First-principles data

We ran hybrid DFT (HSE06) on a (010) slab of Sr2Pt2Sn intermetallic in No. 15 (film 8.9 angstroms in thickness) and found that its calculated electronic band gap is 0.00 eV.

When Sr substituting for Ba in barium copper phosphide Ba2Cu6P3 in No. 189 (1 of 6 replaced) is calculated with r2SCAN+SOC, the near-Fermi-level density of states (DOS, window half-width ≈ 0.4 eV) is 0.223 states/eV per atom.

We ran DFT (r2SCAN) on Sc4CSeS in No. 74 and found that its lattice parameter a is 7.175 Å, its length of lattice vector b is 10.33 Å, its unit-cell parameter c is 7.415 Å, its density ρ is 3.659 g/cm³, its mean nearest-neighbour distance is 2.392 Å and its average nearest-neighbor distance around Se (CN = 6) is 2.600 Å.

When Ta substituting for vanadium (site 2 of 3) in V5Mn6Ga intermetallic in No. 12 (1 of 10 replaced) is calculated with DFT (r2SCAN) (remark: doubtful), the lattice parameter a is 7.336 Å, the length of lattice vector b is 12.74 Å, the unit-cell parameter c is 4.243 Å, the mean distance between the dopant and its 14 nearest neighbours is 2.790 Å and the relative change in volume per atom is 0.795 %.

We ran DFT (PBEsol) on NbCo2Ni intermetallic in No. 166 and found that its magnetic moment is 0.10 μ_B/atom.

We ran SCAN+rVV10 on the scandium telluride Sc2Te3 in No. 148 and found that its volume is 30.1 Å³/atom. In the lab, Sc2Te3 (Fddd) shows a volume of 29.41 Å³/atom (298 K, diffraction).

We ran rev-vdW-DF2 on a sheet of 1T-TiTe2 in P-3m1 (1 layer) and found that its near-Fermi-level density of states (DOS, window half-width ≈ 0.2 eV) is 0.499 states/eV per atom.

When Sb substituting for Mo in alpha-MoB2 in P6/mmm (1 in 18) is calculated with DFT (r2SCAN), the near-Fermi-level density of states (DOS, window half-width ≈ 0.4 eV) is 0.454 states/eV per atom.

We ran DFT (r2SCAN) on the copper niobium oxide CuNbO3 in No. 2 and found that its effective mass of electrons is 1.38 m_0.

We ran DFT (r2SCAN) on a neutral missing Al atom (site 8 of 8) in TiMo2Al8 intermetallic in No. 8 (supercell of 33 atoms) and found that its near-Fermi-level density of states (DOS, window half-width ≈ 0.4 eV) is 0.385 states/eV per atom.

We ran hybrid DFT (HSE06) on a (110) slab of hafnium sulfide HfS in No. 109 (film 17.9 angstroms in thickness) (remark: doubtful: it includes the strain energy of another functional's geometry) and found that its E_surf is 1.78 J/m².

We ran CAM-B3LYP on Mo substituting for Ta in calcium lanthanum tantalum oxide Ca2LaTaO6 in No. 148 (1 of 7 replaced) and found that its calculated energy gap between occupied and unoccupied states is 5.266 eV, its M_tot per cell is 1 Bohr magnetons and its highest spin moment of any atom is 0.609 Bohr magnetons.

When a (0001) slab of CmCl3 in No. 176 (film 8.2 angstroms in thickness) is calculated with DFT (PBEsol), the E_surf is 0.36 J/m².

We ran DFT (LDA) on a (11-20) slab of Ta4C2N in No. 166 (film 7.8 angstroms in thickness) (remark: doubtful: it includes the strain energy of another functional's geometry) and found that its E_surf is 3.73 J/m².

When Pd substituting for Ni (site 1 of 2) in Ni3V2O8 in Cmce (1 in 6) is calculated with rMS-RPBEl (remark: doubtful: it includes the strain energy of another functional's geometry), the substitution energy E_sub is 2.48 eV.

We ran DFT (PBEsol) on a neutral missing Ga atom in Ca4CuGa intermetallic in No. 97 (supercell of 24 atoms) and found that its near-Fermi-level density of states (DOS, window half-width ≈ 0.4 eV) is 0.894 states/eV per atom.